* indium sesquiselenide in I4$_{1}$/amd, No. 141: r2SCAN+rVV10 distance to the next valence band 0.05 eV
* InS in Pnnm: HSE06 calculated least direct gap 2.54 eV, calculated band gap with spin-orbit coupling 2.20 eV [lab value: smallest direct gap = 2.58 eV (orthorhombic, single crystal, 10 K, optical absorption), band gap = 2.07 eV (orthorhombic, 4.2 K)]